Relaxed structures from a DFT study of Ta on Si's site in HfSiO4 (I41/amd)

They can include metastable forms and reference structures, such as a clean host or a free molecule. Learned potentials proposed many of the starting structures, and made any amorphous part.

A periodic cell (Hf42O168Si41Ta, atomic moments summing to 0.7 μB), relaxed in r2SCAN:
252
Lattice="-13.1625 0 5.9708 -6.5812 -13.1625 0 3.2906 3.2906 14.927" pbc="T T T"
O -4.512 -8.226 0.315
Si -3.288 -4.935 0.745
O -6.391 -12.825 0.917
O -6.78 -10.207 0.911
O -3.295 -6.155 1.823
O -3.282 -3.716 1.823
O -9.842 -12.721 1.851
Ta -6.587 -11.513 2.237
Si -6.579 -4.921 2.238
Hf -3.277 -1.636 2.24
O -5.378 -8.253 2.626
O -1.201 -1.618 2.628
O -7.803 -8.246 2.659
O -5.354 -1.633 2.656
O -11.967 -11.512 3.328
O -7.794 -4.929 3.317
O -5.361 -4.928 3.313
O -7.892 -11.32 3.567
Si -6.577 -8.232 3.73
Hf -9.869 -4.938 3.729
Hf -3.289 -4.935 3.728
Si -6.573 -1.64 3.734
Hf -9.921 -11.508 3.805
O -3.303 -7.013 4.141
O -9.855 -2.863 4.133
O -3.277 -2.857 4.143
O -9.919 -9.435 4.16
O -9.868 -7.006 4.151
O -3.288 -0.423 4.162
O -13.168 -9.451 4.814
O -6.524 -9.432 4.838
O -13.162 -7.023 4.811
O -6.577 -7.005 4.8
O -6.575 -2.859 4.808
O -6.582 -0.425 4.815
O -0.057 -0.44 4.839
Hf -13.185 -11.52 5.236
Si -9.88 -8.22 5.234
Hf -13.16 -4.961 5.221
Hf -6.581 -4.934 5.218
Si -9.863 -1.651 5.217
Si -3.289 -1.647 5.232
Hf -6.585 -11.517 5.331
O -17.667 -11.46 5.61
O -11.087 -4.939 5.637
O -8.655 -4.933 5.636
O -4.507 -4.931 5.63
O -2.073 -4.934 5.63
O -15.244 -11.514 5.65
O -11.115 -11.516 5.665
O -8.678 -11.539 5.746
O -15.243 -8.24 6.306
O -11.093 -8.217 6.317
O -8.657 -8.235 6.305
O -4.5 -8.218 6.319
O -11.078 -1.692 6.292
O -2.081 -1.652 6.321
O -8.65 -1.641 6.299
O -4.511 -1.647 6.305
Hf -13.15 -1.695 6.649
Si -16.471 -11.513 6.72
Hf -13.167 -8.237 6.722
Hf -6.58 -8.218 6.716
Si -9.871 -4.935 6.717
Si -3.29 -4.933 6.708
Hf -6.581 -1.647 6.72
Si -9.913 -11.52 6.768
O -13.169 -10.305 7.142
O -13.166 -6.17 7.131
O -6.586 -6.151 7.122
O -13.157 -3.743 7.125
O -6.586 -3.72 7.124
O -6.585 0.426 7.139
O -6.59 -10.293 7.163
O 0 0.424 7.163
O -16.489 -10.313 7.821
O -9.91 -10.296 7.834
O -9.871 -6.152 7.796
O -3.287 -6.148 7.786
O -9.87 -3.72 7.799
O -3.294 -3.718 7.791
O -9.898 0.424 7.79
O -3.338 0.425 7.838
Si -13.158 -11.522 8.219
Hf -16.464 -8.234 8.208
Hf -9.877 -8.223 8.219
Hf -3.288 -8.221 8.206
Si -13.162 -4.953 8.209
Si -6.586 -4.935 8.203
Hf -9.874 -1.643 8.209
Hf -3.294 -1.644 8.217
Si -0.001 1.646 8.235
O -14.388 -8.237 8.627
O -11.952 -8.229 8.63
O -7.801 -8.221 8.624
O -5.366 -8.221 8.623
O -11.941 -1.628 8.63
O -7.799 -1.648 8.62
O -5.368 -1.648 8.624
O -1.214 -1.648 8.625
O -14.369 -11.523 9.3
O -11.947 -11.516 9.306
O -14.38 -4.946 9.284
O -11.946 -4.948 9.287
O -7.8 -4.937 9.285
O -5.367 -4.937 9.275
O -1.221 1.643 9.303
O 1.224 1.648 9.292
O -18.442 -11.713 9.534
Si -13.17 -8.232 9.706
Si -6.584 -8.225 9.702
Hf -9.872 -4.934 9.7
Hf -3.289 -4.922 9.678
Si -13.165 -1.64 9.702
Si -6.585 -1.644 9.702
Si 0.003 -1.645 9.702
Hf -3.295 1.649 9.725
Hf -16.412 -11.526 9.773
O -16.458 -9.447 10.131
O -9.869 -9.438 10.13
O -9.873 -7.007 10.118
O -3.289 -7 10.098
O -9.875 -2.866 10.119
O -3.291 -2.849 10.103
O -9.828 -0.437 10.127
O -3.288 -0.422 10.127
O -13.164 -9.446 10.788
O -6.586 -9.443 10.78
O -13.168 -7.013 10.782
O -6.587 -7.008 10.78
O -13.166 -2.867 10.771
O -6.588 -2.861 10.779
O -6.582 -0.43 10.785
O 0.001 -0.43 10.782
Si -16.455 -8.223 11.199
Si -9.873 -8.219 11.201
Si -3.295 -8.22 11.166
Hf -13.161 -4.939 11.188
Hf -6.582 -4.933 11.186
Si -9.866 -1.653 11.202
Si -3.288 -1.642 11.196
Hf -6.565 1.643 11.204
Hf 0.001 1.642 11.195
O -15.214 -11.519 11.632
O -11.088 -4.938 11.606
O -8.656 -4.94 11.606
O -4.508 -4.895 11.57
O -2.066 -4.886 11.563
O -2.07 1.649 11.617
O 2.073 1.595 11.576
O -4.5 1.651 11.619
O -17.651 -11.497 11.714
O -4.517 -8.217 12.24
O -15.235 -8.222 12.274
O -11.089 -8.22 12.28
O -8.657 -8.218 12.281
O -8.654 -1.657 12.286
O -11.089 -1.638 12.274
O -4.505 -1.64 12.274
O -2.071 -1.641 12.274
Si -3.284 -4.894 12.635
Hf -13.162 -8.228 12.688
Hf -6.591 -8.23 12.687
Si -9.872 -4.938 12.685
Hf -13.166 -1.653 12.688
Hf -6.58 -1.648 12.688
Hf 0.003 -1.648 12.686
Si -9.833 1.649 12.733
Si -3.282 1.655 12.696
O -13.147 -10.301 13.106
O -6.584 -10.309 13.086
O -13.155 -6.154 13.094
O -6.572 -6.154 13.1
O -13.157 -3.721 13.092
O -6.59 -3.72 13.088
O -6.566 0.427 13.105
O 0.002 0.425 13.101
O -3.268 -6.13 13.657
O -3.289 -3.694 13.742
O -16.403 -10.295 13.8
O -9.864 -10.292 13.773
O -9.872 -6.153 13.767
O -9.873 -3.723 13.764
O -9.831 0.423 13.797
O -3.282 0.437 13.771
Hf -3.295 -8.225 14.071
Hf -9.872 -8.222 14.187
Si -13.156 -4.938 14.172
Si -6.587 -4.931 14.173
Hf -9.867 -1.654 14.187
Hf -3.288 -1.624 14.177
Si -6.565 1.644 14.184
Si 0.004 1.646 14.175
O -5.376 -8.284 14.566
O -14.377 -8.223 14.589
O -11.944 -8.226 14.595
O -7.802 -8.23 14.605
O -7.791 -1.657 14.595
O -11.944 -1.65 14.593
O -5.359 -1.647 14.592
O -1.214 -1.64 14.593
O -14.375 -4.934 15.243
O -5.372 -4.89 15.247
O 1.226 1.644 15.245
O -11.943 -4.936 15.255
O -7.801 -4.941 15.255
O -7.778 1.643 15.264
O -5.349 1.647 15.263
O -1.206 1.659 15.263
Hf -3.299 -4.886 15.6
Si -13.163 -8.227 15.671
Si -6.575 -8.231 15.675
Hf -9.869 -4.939 15.672
Si -6.575 -1.651 15.673
Hf -9.856 1.632 15.674
Hf -3.28 1.656 15.679
O -16.456 -9.447 16.082
O -9.877 -9.439 16.094
O -9.881 -7.009 16.09
O -9.869 -2.874 16.084
O -3.293 -2.839 16.079
O -9.868 -0.447 16.085
O -3.285 -0.412 16.089
O -13.164 -7.009 16.746
O -6.56 -7.005 16.746
O -6.572 -0.433 16.75
O -13.162 -9.443 16.75
O -13.156 -2.861 16.751
O -6.577 -2.864 16.757
Si -9.885 -8.222 17.171
Hf -13.156 -4.933 17.156
Hf -6.578 -4.939 17.168
Si -9.869 -1.66 17.165
Hf -6.57 1.642 17.16
O -11.086 -4.94 17.576
O -8.654 -4.941 17.578
O -8.647 1.603 17.551
O -4.497 1.653 17.581
O -15.235 -8.224 18.21
O -11.102 -8.226 18.249
O -11.085 -1.662 18.244
O -8.652 -1.663 18.244
Si -9.872 1.603 18.616
Hf -13.165 -8.221 18.656
Si -9.871 -4.947 18.657
O -13.158 -6.145 19.055
O -13.159 -3.716 19.069
O -6.59 2.863 19.072
O -9.89 2.842 19.633
O -9.867 0.401 19.717
Si -13.161 -4.937 20.143
O -11.943 -1.651 20.564

A periodic cell (Hf42O168Si41Ta, charge -5), relaxed in r2SCAN with forces of up to 0.11 eV/Å left:
252
Lattice="-13.1625 0 5.9708 -6.5812 -13.1625 0 3.2906 3.2906 14.927" pbc="T T T"
O -4.539 -8.231 0.334
Si -3.275 -4.928 0.746
O -3.249 -6.137 1.83
O -3.266 -3.692 1.793
O -9.635 -12.677 1.883
Ta -6.569 -11.106 1.99
Si -6.571 -4.95 2.215
Hf -3.248 -1.555 2.218
O -5.647 -9.328 2.311
O -5.344 -1.629 2.64
O -1.182 -1.634 2.628
O -7.768 -8.072 2.697
O -5.054 -7.37 3.238
O -11.961 -11.551 3.323
O -7.798 -4.953 3.299
O -5.381 -4.797 3.319
O -7.83 -11.395 3.513
Si -6.407 -8.19 3.648
Hf -9.861 -4.96 3.712
Hf -3.303 -4.972 3.709
Si -6.561 -1.658 3.717
Hf -9.868 -11.519 3.76
O -9.856 -2.878 4.11
O -3.269 -2.88 4.134
O -9.904 -9.437 4.179
O -9.9 -6.999 4.177
O -3.304 -0.443 4.167
O -13.163 -9.461 4.798
O -6.472 -9.381 4.828
O -13.164 -7.025 4.804
O -6.584 -2.861 4.809
O -0.027 -0.463 4.837
O -6.573 -0.442 4.8
O -6.765 -7.02 4.892
Hf -13.161 -11.529 5.198
Hf -6.555 -11.497 5.187
Si -9.904 -8.223 5.243
Hf -13.163 -4.964 5.224
Hf -6.592 -4.991 5.201
Si -9.855 -1.673 5.201
Si -3.287 -1.678 5.217
O -17.616 -11.492 5.596
O -15.208 -11.54 5.624
O -4.506 -4.982 5.624
O -11.09 -4.938 5.628
O -8.662 -4.906 5.627
O -11.11 -11.54 5.655
O -8.662 -11.549 5.71
O -2.058 -4.846 5.665
O -15.242 -8.231 6.248
O -8.706 -8.266 6.335
O -11.129 -8.225 6.316
O -4.48 -8.142 6.303
O -11.058 -1.727 6.279
O -8.638 -1.665 6.278
O -4.505 -1.674 6.299
O -2.084 -1.67 6.316
Si -16.426 -11.54 6.708
Si -9.894 -11.542 6.732
Hf -13.234 -8.246 6.733
Hf -6.6 -8.219 6.66
Si -9.875 -4.934 6.704
Si -3.292 -4.935 6.706
Hf -6.58 -1.665 6.695
Hf -13.13 -1.597 6.668
O -19.465 -12.828 6.965
O -13.167 -10.327 7.12
O -6.591 -10.295 7.125
O -13.182 -6.163 7.132
O -6.595 -6.155 7.145
O -13.157 -3.734 7.103
O -6.577 -3.725 7.118
O -6.582 0.402 7.128
O 0.002 0.404 7.14
O -16.411 -10.352 7.809
O -9.916 -10.327 7.807
O -9.878 -6.156 7.773
O -3.262 -6.153 7.785
O -9.869 -3.729 7.796
O -3.329 -3.726 7.796
O -9.849 0.382 7.757
O -3.328 0.403 7.812
Si -13.173 -11.539 8.202
Si -6.587 -11.52 8.184
Hf -9.909 -8.243 8.191
Hf -3.305 -8.24 8.203
Si -13.172 -4.929 8.194
Si -6.593 -4.935 8.201
Hf -3.294 -1.661 8.211
Hf -9.873 -1.645 8.201
Hf -16.681 -8.259 8.258
O -14.436 -8.267 8.586
O -12 -8.235 8.62
O -7.835 -8.235 8.616
O -5.381 -8.236 8.613
O -11.906 -1.679 8.642
O -7.794 -1.675 8.608
O -5.363 -1.661 8.622
O -1.219 -1.662 8.62
O -14.367 -11.546 9.296
O -11.949 -11.54 9.278
O -14.372 -4.897 9.288
O -11.949 -4.944 9.268
O -7.812 -4.923 9.276
O -5.372 -4.936 9.267
O -1.228 1.624 9.262
O 1.216 1.632 9.261
O -18.441 -11.673 9.495
Hf -16.502 -11.518 9.747
Si -13.239 -8.235 9.684
Si -6.609 -8.238 9.687
Hf -3.299 -4.958 9.684
Hf -9.885 -4.946 9.685
Si -6.585 -1.663 9.693
Si 0.001 -1.655 9.694
Si -13.143 -1.641 9.69
Hf -3.3 1.628 9.694
O -9.941 -9.464 10.076
O -16.491 -9.413 10.144
O -9.942 -7.018 10.065
O -3.294 -7.028 10.077
O -9.867 -2.882 10.122
O -3.288 -2.876 10.108
O -9.818 -0.45 10.117
O -3.287 -0.45 10.109
O -16.08 -6.934 10.248
O -6.619 -9.48 10.727
O -6.622 -7 10.733
O -13.202 -9.455 10.767
O -13.197 -7.015 10.768
O -13.149 -2.868 10.769
O -6.587 -2.879 10.768
O -6.59 -0.445 10.77
O -0.004 -0.44 10.77
Si -9.947 -8.238 11.139
Si -16.403 -8.182 11.209
Si -3.312 -8.242 11.172
Hf -6.592 -4.973 11.182
Hf -13.185 -4.939 11.176
Si -9.859 -1.659 11.191
Si -3.289 -1.662 11.194
Hf -6.587 1.641 11.17
Hf -0.005 1.65 11.17
O -15.21 -11.525 11.632
O -8.681 -4.953 11.588
O -4.519 -4.954 11.551
O -2.086 -4.959 11.566
O -11.109 -4.946 11.587
O -4.512 1.608 11.594
O -2.087 1.615 11.58
O -17.647 -11.526 11.711
O -8.706 -8.24 12.146
O -11.144 -8.239 12.222
O -4.556 -8.239 12.181
O -4.52 -1.642 12.246
O -15.228 -8.318 12.335
O -8.649 -1.665 12.276
O -2.064 -1.656 12.256
O -11.078 -1.641 12.269
Si -3.311 -4.945 12.647
Hf -13.162 -8.238 12.704
Si -9.896 -4.947 12.67
Hf -6.571 -1.664 12.676
Hf -0.004 -1.656 12.687
Hf -13.163 -1.642 12.665
Si -9.831 1.634 12.721
Si -3.294 1.603 12.675
Hf -6.683 -8.244 12.765
O -6.595 -10.358 13.024
O -13.143 -10.32 13.09
O -13.181 -6.153 13.09
O -6.607 -6.13 13.058
O -13.14 -3.716 13.099
O -6.608 -3.721 13.086
O -6.577 0.41 13.094
O 0.003 0.403 13.104
O -9.888 -10.339 13.738
O -9.912 -6.154 13.745
O -3.324 -6.193 13.676
O -9.898 -3.721 13.736
O -3.337 -3.696 13.652
O -16.424 -10.32 13.799
O -9.818 0.409 13.79
O -3.276 0.39 13.752
Hf -3.314 -8.32 14.113
Hf -9.766 -8.245 14.137
Si -13.163 -4.937 14.169
Si -6.642 -4.944 14.165
Hf -9.869 -1.67 14.179
Hf -3.283 -1.72 14.207
Si -6.564 1.629 14.167
Si 0.009 1.649 14.16
O -5.427 -8.328 14.412
O -7.881 -8.236 14.413
O -14.395 -8.233 14.617
O -11.967 -8.236 14.572
O -11.944 -1.651 14.588
O -7.801 -1.666 14.591
O -5.376 -1.659 14.575
O -1.199 -1.649 14.583
O -14.384 -4.93 15.241
O -7.86 -4.919 15.224
O -7.78 1.636 15.245
O -5.352 1.625 15.25
O -1.199 1.674 15.247
O 1.234 1.666 15.223
O -11.954 -4.945 15.255
O -5.444 -4.938 15.25
Hf -3.411 -5.275 15.624
Si -13.155 -8.236 15.665
Hf -9.87 -4.977 15.67
Si -6.58 -1.668 15.665
Hf -9.868 1.627 15.66
Hf -3.266 1.639 15.651
Si -5.547 -8.039 16.029
O -3.262 -2.846 16.043
O -16.454 -9.468 16.071
O -9.881 -9.468 16.077
O -9.883 -7.016 16.088
O -9.884 -2.889 16.068
O -9.87 -0.464 16.079
O -3.304 -0.414 16.081
O -13.148 -9.459 16.742
O -13.15 -7.014 16.742
O -13.161 -2.876 16.737
O -6.575 -0.439 16.73
O -6.621 -6.987 16.796
O -6.593 -2.87 16.753
Si -9.858 -8.246 17.143
Hf -6.562 1.633 17.145
Hf -6.513 -4.972 17.197
Hf -13.169 -4.948 17.163
Si -9.873 -1.682 17.156
O -11.086 1.569 17.526
O -8.644 1.58 17.53
O -11.093 -4.945 17.581
O -8.65 -4.936 17.576
O -4.494 1.634 17.571
O -15.214 -8.239 18.17
O -11.091 -8.24 18.221
O -11.096 -1.687 18.224
O -8.65 -1.682 18.225
Si -9.867 1.551 18.6
Hf -13.17 -8.226 18.652
Si -9.864 -4.949 18.652
O -13.186 -6.148 19.052
O -13.2 -3.73 19.054
O -6.582 2.841 19.056
O -9.861 2.765 19.64
O -9.862 0.344 19.674
Si -13.199 -4.939 20.155
O -11.941 -1.665 20.544

A periodic cell (Hf42O168Si41Ta, charge -4, atomic moments summing to 0.7 μB), relaxed in r2SCAN:
252
Lattice="-13.1625 0 5.9708 -6.5812 -13.1625 0 3.2906 3.2906 14.927" pbc="T T T"
O -4.489 -8.284 0.322
Si -3.287 -4.981 0.767
O -6.459 -12.754 0.94
O -6.766 -10.218 0.965
O -9.848 -12.724 1.846
O -3.263 -3.733 1.818
O -3.318 -6.184 1.856
Si -6.579 -4.934 2.243
Hf -3.188 -1.644 2.254
Ta -6.21 -11.514 2.486
O -5.41 -8.092 2.639
O -1.156 -1.453 2.586
O -7.833 -8.218 2.686
O -5.333 -1.641 2.653
O -11.946 -11.507 3.329
O -7.802 -4.936 3.317
O -5.37 -4.926 3.329
O -7.877 -11.277 3.494
Si -6.594 -8.195 3.738
Hf -3.272 -4.979 3.722
Hf -9.872 -4.941 3.736
Si -6.549 -1.643 3.728
Hf -9.843 -11.508 3.786
O -9.841 -2.875 4.129
O -3.26 -2.872 4.138
O -9.939 -9.427 4.168
O -9.882 -7 4.168
O -3.302 -7 4.198
O -3.26 -0.436 4.169
O -13.195 -9.437 4.826
O -6.517 -9.409 4.826
O -13.085 -6.995 4.803
O -6.611 -6.988 4.833
O -6.58 -2.863 4.804
O -6.55 -0.433 4.811
O -0.121 -0.487 4.991
Hf -13.183 -11.522 5.222
Si -9.895 -8.218 5.246
Hf -6.579 -4.928 5.228
Si -9.851 -1.653 5.203
Si -3.281 -1.668 5.23
Hf -6.655 -11.551 5.323
Hf -13.162 -4.948 5.251
O -15.225 -11.72 5.537
O -17.605 -11.408 5.635
O -11.078 -4.917 5.641
O -8.652 -4.934 5.643
O -11.132 -11.538 5.665
O -8.727 -11.516 5.734
O -2.087 -4.954 5.661
O -4.524 -4.928 5.658
O -15.181 -7.944 6.21
O -11.1 -8.211 6.335
O -8.666 -8.245 6.314
O -4.498 -8.238 6.33
O -11.066 -1.67 6.266
O -4.523 -1.665 6.292
O -8.636 -1.643 6.278
O -2.125 -1.678 6.368
Si -16.363 -11.422 6.726
Hf -13.204 -8.221 6.745
Hf -6.576 -8.237 6.72
Si -9.867 -4.923 6.726
Si -3.301 -4.946 6.725
Hf -13.145 -1.638 6.663
Hf -6.581 -1.631 6.722
Si -9.949 -11.523 6.771
O -13.084 -10.308 7.137
O -6.589 -6.158 7.142
O -13.128 -6.136 7.142
O -13.176 -3.723 7.119
O -6.593 -3.72 7.136
O -6.607 0.428 7.148
O -6.594 -10.283 7.198
O -0.004 0.391 7.221
O -15.709 -10.082 7.327
O -9.931 -10.301 7.842
O -3.305 -6.161 7.81
O -9.869 -6.148 7.798
O -9.854 -3.708 7.798
O -3.304 -3.74 7.821
O -3.354 0.423 7.846
O -9.811 0.48 7.779
Si -13.205 -11.51 8.232
Hf -16.507 -8.437 8.189
Hf -9.894 -8.223 8.225
Hf -3.288 -8.234 8.229
Si -13.157 -4.912 8.227
Si -6.593 -4.938 8.213
Hf -3.283 -1.655 8.22
Hf -9.89 -1.602 8.191
Si -0.018 1.629 8.242
O -17.696 -10.508 8.371
O -14.384 -8.189 8.618
O -7.81 -8.221 8.637
O -5.367 -8.219 8.642
O -7.795 -1.65 8.621
O -5.365 -1.652 8.628
O -11.903 -1.649 8.584
O -11.952 -8.218 8.653
O -1.243 -1.677 8.662
O -14.395 -11.526 9.335
O -11.97 -11.528 9.309
O -14.38 -4.944 9.29
O -11.929 -4.933 9.287
O -7.803 -4.942 9.297
O -5.374 -4.943 9.288
Si -13.02 -0.655 9.348
O -1.24 1.648 9.323
O 1.2 1.656 9.322
Si -13.187 -8.212 9.717
Si -6.59 -8.227 9.711
Hf -9.891 -4.927 9.71
Hf -3.293 -4.941 9.701
Si -0.001 -1.663 9.694
Si -6.586 -1.649 9.701
Hf -3.326 1.641 9.732
Hf -16.669 -11.558 9.781
O -9.875 -9.444 10.14
O -9.867 -7.012 10.126
O -3.293 -7.015 10.128
O -9.842 -2.897 10.135
O -3.302 -2.865 10.128
O -9.88 -0.477 10.119
O -3.301 -0.429 10.141
O -16.383 -9.447 10.158
O -13.178 -9.449 10.785
O -6.593 -9.445 10.789
O -13.172 -7.026 10.814
O -6.587 -7.009 10.789
O -6.584 -2.869 10.777
O -6.578 -0.446 10.796
O -0.005 -0.444 10.782
O -13.152 -2.937 10.948
Hf -13.216 -11.517 11.181
Si -16.439 -8.224 11.215
Si -9.869 -8.223 11.209
Si -3.285 -8.23 11.213
Hf -6.589 -4.937 11.193
Hf -13.165 -4.827 11.231
Si -9.872 -1.68 11.202
Si -3.296 -1.649 11.207
Hf -0.015 1.633 11.196
O -11.073 -4.961 11.624
O -8.644 -4.949 11.63
O -4.516 -4.898 11.585
O -2.079 -4.908 11.583
O -4.526 1.642 11.622
O -2.09 1.638 11.627
O 2.066 1.6 11.592
O -17.694 -11.526 11.678
O -15.231 -11.548 11.687
O -15.24 -8.231 12.32
O -11.079 -8.233 12.291
O -8.651 -8.224 12.287
O -4.52 -8.222 12.26
O -11.058 -1.657 12.309
O -8.646 -1.657 12.28
O -4.511 -1.652 12.285
O -2.078 -1.641 12.282
Hf -13.174 -1.757 12.602
Hf -13.163 -8.221 12.678
Hf -6.571 -8.235 12.704
Si -9.868 -4.949 12.7
Si -3.292 -4.899 12.656
Hf -0.004 -1.658 12.688
Hf -6.587 -1.642 12.691
Si -9.876 1.634 12.728
Si -3.31 1.64 12.7
O -13.155 -10.299 13.111
O -6.592 -10.319 13.088
O -6.575 -6.15 13.108
O -6.591 -3.719 13.095
O -6.571 0.417 13.117
O -0.015 0.416 13.095
O -13.15 -6.206 13.157
O -13.161 -3.768 13.22
O -3.287 -6.13 13.674
O -3.287 -3.696 13.748
O -16.463 -10.309 13.805
O -9.875 -10.304 13.775
O -9.867 -6.164 13.78
O -9.873 -3.738 13.786
O -9.882 0.421 13.812
O -3.297 0.425 13.779
Hf -9.868 -8.231 14.191
Hf -3.278 -8.197 14.206
Si -13.157 -5.005 14.232
Si -6.589 -4.928 14.182
Hf -9.894 -1.658 14.188
Hf -3.288 -1.648 14.202
Si -6.572 1.644 14.181
Si -0.006 1.632 14.175
O -5.396 -8.267 14.559
O -14.381 -8.239 14.619
O -11.935 -8.24 14.615
O -7.802 -8.238 14.61
O -11.925 -1.682 14.628
O -7.803 -1.657 14.6
O -5.371 -1.651 14.598
O -1.215 -1.654 14.605
O 1.223 1.618 15.227
O -14.382 -4.994 15.295
O -11.94 -4.991 15.31
O -7.808 -4.935 15.256
O -5.381 -4.884 15.257
O -7.791 1.638 15.257
O -5.355 1.643 15.264
O -1.211 1.649 15.258
Hf -3.298 -4.974 15.636
Si -13.158 -8.235 15.686
Si -6.569 -8.229 15.685
Hf -9.869 -4.942 15.691
Si -6.587 -1.657 15.676
Hf -9.879 1.631 15.683
Hf -3.265 1.649 15.689
O -16.451 -9.452 16.108
O -9.851 -9.442 16.088
O -9.859 -7.01 16.089
O -9.854 -2.877 16.102
O -3.314 -2.833 16.069
O -9.874 -0.446 16.099
O -3.285 -0.413 16.102
O -13.158 -9.461 16.748
O -6.595 -6.992 16.736
O -6.576 -0.436 16.747
O -13.161 -7.022 16.768
O -13.159 -2.875 16.755
O -6.595 -2.866 16.763
Si -9.854 -8.225 17.169
Hf -6.575 -4.95 17.174
Hf -13.162 -4.947 17.187
Si -9.87 -1.659 17.178
Hf -6.572 1.64 17.157
O -8.655 1.597 17.549
O -8.654 -4.955 17.58
O -11.081 -4.907 17.6
O -4.485 1.653 17.581
O -15.222 -8.226 18.244
O -11.088 -8.224 18.213
O -8.649 -1.642 18.247
O -11.09 -1.668 18.25
Si -9.871 1.615 18.63
Hf -13.152 -8.237 18.684
Si -9.86 -4.932 18.674
O -13.243 -3.716 19.042
O -6.612 2.83 19.029
O -13.087 -6.134 19.078
O -9.866 0.401 19.711
O -9.878 2.85 19.651
Si -13.135 -4.905 20.152
O -11.953 -1.671 20.562
